DFT results

MnAg3 in Pm-3m
functional: DFT-PBEsol
remark: not the ground state
C12: 102.8 GPa
C44: 52.17 GPa
maximum spin magnetic moment on a single atom: 4.034 μB
Poisson's ratio (Hill): 0.374
polycrystalline longitudinal sound velocity: 3.988 km s⁻¹
polycrystalline transverse sound velocity: 1.790 km s⁻¹

tetragonal In5P4Sb in I-4m2, uniaxially strained by -1.5% along [001]
functional: PBE0
calculated smallest direct gap: 1.369 eV

TiWCo5CuAl4 in Pmmm
functional: optPBE-vdW
magnetization M: 0.1 μ_B/atom

monoclinic C6H16I2N2Pd in C2/c
functional: r²SCAN+rVV10
CBM effective mass: 1.15 m_0

tetragonal Rb2CaMgSb2 in P-4m2, uniaxially strained by +1% along [001]
functional: SCAN0
calculated smallest direct gap: 2.676 eV
energy relative to the unstrained structure: 0.230 meV per atom
uniaxial stress σ (positive in tension): 0.244 GPa

tetragonal PdNi2Cd in P4/mmm
functional: PBEsol+SOC
density of states within about 0.2 eV of the Fermi energy: 1.063 states/eV per atom
maximum spin magnetic moment on a single atom: 0.445 μB
magnitude of the largest atomic orbital magnetic moment: 0.039 μB

tetragonal CdHgSi2P4 in I-4, using the MgHgSi2P4 cell parameters
functional: DFT-HSE06
CBM effective mass: 0.41 m_0

orthorhombic Nb2MoO8 in Cmm2, at p = 2.5 GPa
functional: DFT-r2SCAN
maximum first-shell bond length around molybdenum: 1.897 Å
volumetric change: -1.561 %

rhombohedral InGaP2 in R3m
functional: DFT-PBEsol
m_h* (harmonic average over directions): 0.211 m_0

TlYbF3 in Pm-3m
functional: DFT-r2SCAN
remark: doubtful: two programs disagree under PBEsol
ΔE_f: -3.5 eV atom⁻¹

PdCo2Si4 in R-3m
functional: mBEEF
remark: doubtful: it includes the strain energy of another functional's geometry
ΔE_f: -0.4 eV atom⁻¹

Pb2ZnO3 in P-3m1
functional: DFT-HSE06
calculated smallest direct gap: 1.050 eV
m_h* (harmonic average over directions): 0.333 m_0

Cd3AsCl3 in Pm
functional: DFT-r2SCAN
cell volume per atom: 31 Å^3/atom
measured: Cd3AsCl3 (Pnma): volume = 26.93 Å³/atom (diffraction)

C40 titanium disilicide, at p = 4.5 GPa
functional: DFT (LDA)
cell volume per atom: 13 Å^3/atom
measured: TiSi2 (Fddd) at ambient pressure: volume = 14.14 Å³/atom (diffraction)

cubic Mo6SnPb in Pm-3, +1.5% biaxial strain parallel to (001), zero out-of-plane strain
functional: DFT-PBEsol
density of states within about 0.2 eV of the Fermi energy: 0.602 states/eV per atom
energy relative to the unstrained structure: 11.76 meV per atom
average in-plane stress (σ_xx + σ_yy)/2 (tensile > 0): 7.442 GPa

rhombohedral SrCaO2 in R-3m, under biaxial strain of +1% in the (0001) plane
functional: DFT-r2SCAN
CBM effective mass: 0.54 m_0

tetragonal SrCaF4 in P4/mmm, under biaxial strain of -1% in the (001) plane
functional: DD-RSH-CAM
calculated smallest direct gap: 13.20 eV

zincblende zinc sulfide in F-43m
functional: DFT (LDA)
calculated E_g: 1.9 eV
measured: band gap = 3.54 eV (zincblende, 300 K, direct)

BiSbSeTe2 in C2, at 3 GPa
functional: r²SCAN+D3(BJ)
calculated E_g: 0.0 eV

cubic YCu7O12 in Im-3
functional: SG4
cell volume per atom: 9 Å^3/atom

Li4NiN2 in Immm
functional: PET-OMat-S (machine-learned potential)
remark: not the ground state; without LO-TO splitting
highest-frequency Γ mode without LO–TO splitting: 739 1/cm

tetragonal SmCoSn in P4/nmm
functional: DFT-r2SCAN
density of states within about 0.2 eV of the Fermi energy: 1.633 states/eV per atom
spin polarization P close to the Fermi level: 54.28 %
maximum spin magnetic moment on a single atom: 5.292 μB

orthorhombic MnFe3Ni8 in Fmmm
functional: MACE-MPA-0 (machine-learned potential)
frequency of the lowest Γ-point optical mode (negative values denote imaginary frequencies): 102.7 1/cm

Ti3Se5 in C2/c, +1.2% uniaxial strain along [010]
functional: DFT-PBEsol
density of states within about 0.4 eV of the Fermi energy: 0.640 states/eV per atom
energy relative to the unstrained structure: 0.756 meV per atom
uniaxial stress σ (positive in tension): 1.249 GPa